AgNi₂IrO₆ (space group #146), Co_Ni (3-fold site), 12.5% Co
functional: r²SCAN
remark: doubtful
DOS within ~0.4 eV of E_F: 0.583 states/eV per atom
spin polarization near the Fermi level: 3.78 %
total spin magnetic moment of the cell: 10.18 μ_B
maximum site-projected spin moment: 2.404 μ_B

Ni₂PdGe₂ (space group #1)
functional: MS-PBEl
DOS within ~0.4 eV of E_F: 0.419 states/eV per atom

Pt₆Co₅Mo (space group #71)
functional: PBEsol
DOS within ~0.4 eV of E_F: 1.138 states/eV per atom
spin polarization near the Fermi level: -52.95 %
Hill-averaged shear modulus G_H: 133.2 GPa
Hill-averaged Young's modulus: 341.0 GPa
maximum site-projected spin moment: 1.887 μ_B
Hill-averaged Poisson ratio: 0.280

Ta2V2CrMn (space group P4mm)
functional: r²SCAN
DOS within ~0.4 eV of E_F: 0.786 states/eV per atom
excess enthalpy over a mechanical mixture of P4/mmm V₄CrMn and P4/mmm Ta₄CrMn: 32.39 meV/atom

copper indium ditelluride (CuInTe₂) (space group #160), Te_In⁰, 28-atom cell
functional: LDA
DOS within ~0.4 eV of E_F: 0.276 states/eV per atom

In₆Ag₄Au₅ (space group #8), Zn_Ag (site 3 of 4), 1 in 12
functional: HSE06
DOS within ~0.4 eV of E_F: 0.305 states/eV per atom

PtFe₃ (space group #223)
functional: LDA
DOS within ~0.4 eV of E_F: 1.028 states/eV per atom
spin polarization near the Fermi level: -43.82 %
maximum site-projected spin moment: 2.658 μ_B
measured: PtFe3 (Pm-3m): ordered moment 2.7 μB (for Fe)

CdAl₁₅In₁₂Mg₄Sr₈ (space group #119)
functional: optB88-vdW
DOS within ~0.4 eV of E_F: 0.276 states/eV per atom

In₃Pt₂ (space group #164), Hg_In (11-fold site), 1 in 18
functional: r2SCAN+SOC
DOS within ~0.4 eV of E_F: 0.232 states/eV per atom

Al₉CaSr₄ (space group #166)
functional: PBEsol
DOS within ~0.4 eV of E_F: 0.453 states/eV per atom
Hill-averaged shear modulus G_H: 33.35 GPa
Hill-averaged Young's modulus: 80.87 GPa
elastic constant C11: 99.67 GPa
elastic constant C12: 21.18 GPa
elastic constant C13: 20.73 GPa

SrAg3Ga2 (space group P6/mmm), Sn substituting for Ga, 1 in 12
functional: HISS
DOS within ~0.4 eV of E_F: 0.374 states/eV per atom

VMo₂WTe₈ (space group #25)
functional: rVV10
DOS within ~0.4 eV of E_F: 0.404 states/eV per atom
spin polarization near the Fermi level: -11.86 %
maximum site-projected spin moment: 0.758 μ_B